{"compound": "BaY2ZnS5", "space_group": "I4/mcm", "method": "DFT-r2SCAN", "d_NN(Zn–S) [Å]": 2.28, "d_NN(Y–S) [Å]": 2.72, "d_NN(Ba–S) [Å]": 3.35}
{"compound": "Y2Ni3CuP4", "space_group": "P-4m2", "method": "DFT-r2SCAN", "interband imaginary permittivity ε″ at 0.5 eV": 46, "interband imaginary permittivity ε″ at 0.75 eV": 44, "interband imaginary permittivity ε″ at 1 eV": 32, "interband imaginary permittivity ε″ at 1.25 eV": 20, "interband imaginary permittivity ε″ at 1.5 eV": 17, "interband imaginary permittivity ε″ at 2 eV": 18}
{"compound": "Na2SnP2O8", "space_group": "#147", "method": "DFT-r2SCAN", "average QTAIM atomic volume of Na [Å^3]": 9.3, "average QTAIM atomic volume of Sn [Å^3]": 9.5, "average QTAIM atomic volume of P [Å^3]": 2.8, "average QTAIM atomic volume of O [Å^3]": 16.2}
{"compound": "magnesium metavanadate", "space_group": "#15", "method": "DFT-r2SCAN", "principal component of the electric field gradient at the magnesium site [×10²¹ V/m²]": -0.51, "asymmetry parameter of the electric field gradient at Mg": 0.91, "absolute value of eQV_zz/h at the magnesium nucleus [MHz]": 2.45, "highest Mg NQR frequency [MHz]": 0.657, "principal component of the electric field gradient at the vanadium site [×10²¹ V/m²]": -3.87, "asymmetry parameter of the electric field gradient at V": 0.28}
{"compound": "TaCrBa2S6", "space_group": "#166", "method": "DFT-r2SCAN", "Cr-projected spin moment magnitude from a calculation with spin-orbit coupling [Bohr magnetons]": 2.62}
{"compound": "Al6NiGe2", "space_group": "#189", "method": "DFT-r2SCAN", "free-carrier plasma energy without interband screening [eV]": 5.69, "minimum unscreened ħω_p over polarizations [eV]": 4.97, "lowest plasmon energy [eV]": 16.87, "solar absorptance of an opaque sample [%]": 32, "luminous transmittance of a 10 nm thick film [%]": 9, "hyperbolic bandwidth [eV]": 0.00}
{"compound": "manganese dioxide", "space_group": "#166", "method": "r²SCAN+U+rVV10 shifted to the HSE06 gap", "ordinary index n_o at 589 nm (E ⊥ c)": 2.81, "c-axis refractive index at 589 nm": 2.23, "measured": "MnO2 (pyrolusite, P42/mnm): refractive index 2.4 (at 589 nm)"}
{"compound": "Zn4LaSi3", "space_group": "#123", "method": "DFT-r2SCAN", "G-modulus [GPa]": 50.5, "E-modulus [GPa]": 127, "Poisson's ratio ν": 0.26, "ρ [g/cm3]": 5.62, "incompressibility K [GPa]": 86.6, "universal elastic anisotropy (A_U)": 0.71}
{"compound": "V3O5F", "space_group": "#2", "method": "r²SCAN+U shifted to the HSE06 gap", "refractive index at 589 nm for light polarized at 48° to a": 2.98, "refractive index at 35° from [001] at a wavelength of 589 nm": 3.30, "index of refraction at 34° to the b-axis for a wavelength of 589 nm": 4.51}
{"compound": "TiSmGe", "space_group": "#139", "method": "DFT-r2SCAN", "principal component of the electric field gradient at the titanium site [×10²¹ V/m²]": 0.33, "asymmetry parameter of the electric field gradient at Ti": 0.03, "absolute value of eQV_zz/h at the titanium nucleus [MHz]": 1.95, "highest Ti NQR frequency [MHz]": 0.418, "principal component of the electric field gradient at the germanium site [×10²¹ V/m²]": 0.36, "asymmetry parameter of the electric field gradient at Ge": 0.00}
{"compound": "IrK4O6", "space_group": "#167", "method": "DFT-HSE06", "maximum absolute site-projected moment within O spheres [Bohr magnetons]": 0.38, "maximum absolute site-projected moment within Ir spheres [Bohr magnetons]": 0.29}
{"compound": "Co3Hf2", "space_group": "#64", "method": "DFT-r2SCAN", "density of states at the Fermi level [per eV per atom]": 0.74}
{"compound": "Rh2LaGeSi", "space_group": "#107", "method": "DFT-r2SCAN", "average QTAIM atomic volume of La [Å^3]": 20.8, "average QTAIM atomic volume of Rh [Å^3]": 19.0, "average QTAIM atomic volume of Ge [Å^3]": 17.6, "average QTAIM atomic volume of Si [Å^3]": 14.5}
{"compound": "Sc3BS6", "space_group": "#36", "method": "DFT-r2SCAN", "electron effective mass m_n* (density of states) [mₑ]": 1.9, "N_c at 300 K [per cm³]": 6.8e+19, "energy separation to the next conduction band [eV]": 0.40, "hole mass [mₑ]": 0.82, "hole DOS mass m_dh [mₑ]": 2.3, "300 K effective density of valence-band states N_V [per cm³]": 8.6e+19}
{"compound": "Sn2AgLa5", "space_group": "#139", "method": "DFT-r2SCAN", "5s orbital population per Sn atom (occupied states)": 1.4, "normalized first moment of the occupied Sn 5s projected density of states about E_F [eV]": -7.07, "5p orbital population per Sn atom (occupied states)": 2.9, "normalized first moment of the occupied Sn 5p projected density of states about E_F [eV]": -1.73}
{"compound": "terbium iron garnet", "space_group": "#230", "method": "r²SCAN+U", "cell volume per atom [A^3/atom]": 12, "measured": "volume 12.02 Å³/atom (diffraction)"}
{"compound": "Ga3Cu2Ba", "space_group": "#191", "method": "DFT-r2SCAN", "real permittivity ε′ at 633 nm": -14, "imaginary part of the dielectric constant at a wavelength of 633 nm": 19}
{"compound": "InTlP2Se6", "space_group": "#2", "method": "r²SCAN+rVV10 shifted to the HSE06 gap", "index of refraction at 22° to the b-axis for a wavelength of 589 nm": 2.83, "refractive index at 589 nm for light polarized at 8° to a": 3.19, "refractive index at 29° from [001] at a wavelength of 589 nm": 3.33}
{"compound": "ZnMgCa2", "space_group": "#63", "method": "DFT-r2SCAN", "interband imaginary permittivity ε″ at 0.5 eV": 77, "interband imaginary permittivity ε″ at 0.75 eV": 37, "interband imaginary permittivity ε″ at 1 eV": 29, "interband imaginary permittivity ε″ at 1.25 eV": 20, "interband imaginary permittivity ε″ at 1.5 eV": 11, "interband imaginary permittivity ε″ at 2 eV": 6.8}
{"compound": "GaNi2Ba", "space_group": "#166", "method": "DFT-r2SCAN", "4p orbital population per Ga atom (occupied states)": 2.9, "normalized first moment of the occupied Ga 4p projected density of states about E_F [eV]": -2.75}
{"compound": "IrMnLaSi2", "space_group": "#119", "method": "DFT-r2SCAN", "density of states at the Fermi level [per eV per atom]": 0.35}
{"compound": "Ni2(O3)(SO4)", "space_group": "Pmn21", "method": "r²SCAN+U", "ΔE_f [eV/atom]": -0.9}
{"compound": "Ga2SrBr4", "space_group": "#12", "method": "r²SCAN+rVV10", "ΔE(VB1–VB2) [eV]": 0.98}
{"compound": "La4CuNiO8", "space_group": "C2/m", "method": "DFT-HSE06", "theoretical E_gap [eV]": 2.7}
{"compound": "Pd3NiTiHf2As4", "space_group": "#6", "method": "DFT-r2SCAN", "4d orbital population per Pd atom (occupied states)": 9.2, "normalized first moment of the occupied Pd 4d projected density of states about E_F [eV]": -3.85, "4s orbital population per As atom (occupied states)": 1.5, "normalized first moment of the occupied As 4s projected density of states about E_F [eV]": -12.24, "4p orbital population per As atom (occupied states)": 3.8, "normalized first moment of the occupied As 4p projected density of states about E_F [eV]": -4.34}
{"compound": "Al2AuCu", "space_group": "#25", "method": "DFT-r2SCAN", "unscreened plasma frequency [eV]": 6.30, "RMS Fermi velocity [×10⁵ m/s]": 9.54, "ρ_0λ product [×10⁻¹⁶ Ω m²]": 12.5, "minimum unscreened plasma frequency [eV]": 5.90, "maximum Drude plasma frequency [eV]": 6.75, "product of resistivity and electron mean free path along the most favourable axis [×10⁻¹⁶ Ω m²]": 11.3}
{"compound": "In5Cu2Sc4", "space_group": "#10", "method": "DFT-r2SCAN", "nearest-neighbour spacing d(Cu–Cu) [Å]": 2.51, "d_NN(Sc–Cu) [Å]": 2.72, "d_NN(Cu–In) [Å]": 2.77, "nearest-neighbour spacing d(In–In) [Å]": 2.99}
{"compound": "Pt5YSi2", "space_group": "#71", "method": "DFT-r2SCAN", "absorptive part ε_2 of the interband dielectric function averaged from 800 to 2500 nm": 34}
{"compound": "BaYF5", "space_group": "C2/c", "method": "DFT-r2SCAN", "hole effective mass perpendicular to the bc plane [mₑ]": 0.44}
{"compound": "tristrontium magnesium disilicate", "space_group": "#164", "method": "DFT-r2SCAN", "principal component of the electric field gradient at the magnesium site [×10²¹ V/m²]": -0.44, "asymmetry parameter of the electric field gradient at Mg": 0.00, "absolute value of eQV_zz/h at the magnesium nucleus [MHz]": 2.13, "highest Mg NQR frequency [MHz]": 0.638, "principal component of the electric field gradient at the silicon site [×10²¹ V/m²]": -2.84, "asymmetry parameter of the electric field gradient at Si": 0.00}
{"compound": "Sc4MgIr2Ga", "space_group": "R-3m", "method": "DFT-r2SCAN", "real permittivity ε′ at 633 nm": 1.0, "imaginary part of the dielectric constant at a wavelength of 633 nm": 12}
{"compound": "ZnPt2Sc2", "space_group": "#127", "method": "DFT-r2SCAN", "free-carrier plasma energy without interband screening [eV]": 4.37, "minimum unscreened ħω_p over polarizations [eV]": 3.61, "lowest plasmon energy [eV]": 12.04, "localised surface plasmon Q factor (−ε_1/ε_2) for 633 nm light": 0.23, "solar absorptance of an opaque sample [%]": 37, "luminous transmittance of a 10 nm thick film [%]": 28}